Simulation summary

| Formula | Symmetry | System | expt. | Functional | Remark | Result |
|---|---|---|---|---|---|---|
| AlInN3Sc | P3m1, trigonal | - | - | MACE-MPA-0 (machine-learned potential) | - | isotropic shear modulus μ (Hill approximation) 109.3 GPa; polycrystalline Young's modulus (Hill) 278.5 GPa; C11 376.0 GPa; C12 145.1 GPa; C13 101.9 GPa; C33 395.0 GPa |
| ordered Al0.5In0.5Sb | P-4m2, tetragonal | - | - | PET-OMAD-S (machine-learned potential) | - | isotropic shear modulus μ (Hill approximation) 24.00 GPa; polycrystalline Young's modulus (Hill) 61.39 GPa; highest Gamma-point phonon wavenumber of the calculated cell 303.0 1/cm; energy of mixing ΔE_mix (reference states: AlSb and InSb, both in space group F-43m) 8.385 meV per atom; isotropic Poisson ratio (VRH) 0.279; polycrystalline longitudinal sound velocity 3.940 km s⁻¹ |
| Ta | Im-3m | - | shear modulus = 68.9 GPa (fiber), Young's modulus = 188 GPa (bcc), C11 = 260.9 GPa (single crystal, 300 K, adiabatic), C12 = 156 GPa (bcc), C44 = 81.8 GPa (single crystal, 298 K, adiabatic) | PET-OMAD-S (machine-learned potential) | - | isotropic shear modulus μ (Hill approximation) 25.75 GPa; polycrystalline Young's modulus (Hill) 73.68 GPa; C11 205.3 GPa; C12 163.3 GPa; C44 29.54 GPa; highest Gamma-point phonon wavenumber of the calculated cell 167.2 1/cm |
| zinc blende SeZn | - | - | shear modulus = 29.1 GPa, Young's modulus = 70 GPa (CVD material), C11 = 90 GPa (zincblende, 298 K), C12 = 48.8 GPa (cubic, 293 K), C44 = 39.2 GPa (zinc blende), Poisson's ratio = 0.29 | DFT-PBEsol | - | isotropic shear modulus μ (Hill approximation) 29.10 GPa; polycrystalline Young's modulus (Hill) 76.07 GPa; C11 90.04 GPa; C12 53.43 GPa; C44 39.71 GPa; isotropic Poisson ratio (VRH) 0.307 |
| InAlPAs | P3m1 | +1.5% biaxial strain in the (0001) plane | - | DFT-PBEsol | - | isotropic shear modulus μ (Hill approximation) 33.92 GPa; polycrystalline Young's modulus (Hill) 86.24 GPa; C11 110.7 GPa; C12 42.57 GPa; C13 31.82 GPa |
| NTa | P63/mmc, hexagonal | - | NTa (ε, P-62m): Young's modulus = 575.65 GPa (293 K) | PET-OMAD-S (machine-learned potential) | - | isotropic shear modulus μ (Hill approximation) 188.8 GPa; polycrystalline Young's modulus (Hill) 473.3 GPa; C11 552.0 GPa; C12 215.7 GPa; C13 196.9 GPa; C33 554.0 GPa |
| CdSe3Zn2 | I-4m2, tetragonal | - | - | DFT-PBEsol | - | isotropic shear modulus μ (Hill approximation) 22.74 GPa; polycrystalline Young's modulus (Hill) 60.56 GPa; C11 96.33 GPa; C12 31.52 GPa; C13 50.81 GPa |
| AlB2-type B2Sc | - | at 20 GPa | B2Sc (P6/mmm) at ambient pressure: Young's modulus = 480 GPa (experiment quoted from Levchenko et al.) | PET-OMAD-S (machine-learned potential) | - | isotropic shear modulus μ (Hill approximation) 230.5 GPa; polycrystalline Young's modulus (Hill) 532.6 GPa; C11 604.2 GPa; C12 95.78 GPa; C13 120.4 GPa; C33 451.2 GPa |
| AlCu2Ti | P4mm, tetragonal | - | - | MACE-MPA-0 (machine-learned potential) | - | isotropic shear modulus μ (Hill approximation) 51.41 GPa; polycrystalline Young's modulus (Hill) 135.9 GPa; C11 157.3 GPa; C12 106.0 GPa; C13 115.0 GPa; C33 156.5 GPa |
| NaCl-type IRb | - | - | shear modulus = 5 GPa, Young's modulus = 13.04 GPa (NaCl structure, polycrystal, 298 K, Voigt-Reuss-Hill average of single-crystal constants, from single-crystal elastic constants), C11 = 25.8 GPa (295 K), C12 = 3.82 GPa (cubic, single crystal, 300 K), C44 = 2.9 GPa (single crystal, 298 K, adiabatic) | DFT (LDA) | - | isotropic shear modulus μ (Hill approximation) 6.43 GPa; polycrystalline Young's modulus (Hill) 16.80 GPa; C11 37.65 GPa; C12 2.85 GPa; C44 2.80 GPa |
| KF | Fm-3m | - | shear modulus = 16 GPa, Young's modulus = 41 GPa, C11 = 65.6 GPa (NaCl structure, single crystal, 298 K, adiabatic, ultrasonic), C12 = 14.6 GPa (single crystal, 300 K), C44 = 12.52 GPa (NaCl type, single crystal, 300 K, adiabatic) | DFT-PBE | - | isotropic shear modulus μ (Hill approximation) 16.82 GPa; polycrystalline Young's modulus (Hill) 42.42 GPa; C11 60.73 GPa; C12 14.01 GPa; C44 13.47 GPa; highest Gamma-point phonon wavenumber of the calculated cell 193.9 1/cm |
| CMo2NTi4 | P-3m1, trigonal | - | - | SevenNet-0 (machine-learned potential) | doubtful: it relaxed to a cell whose proportions differ from the given one's by over 8% | isotropic shear modulus μ (Hill approximation) 60.49 GPa; polycrystalline Young's modulus (Hill) 165.4 GPa; C11 324.6 GPa; C12 180.3 GPa; C13 139.0 GPa; C33 304.8 GPa |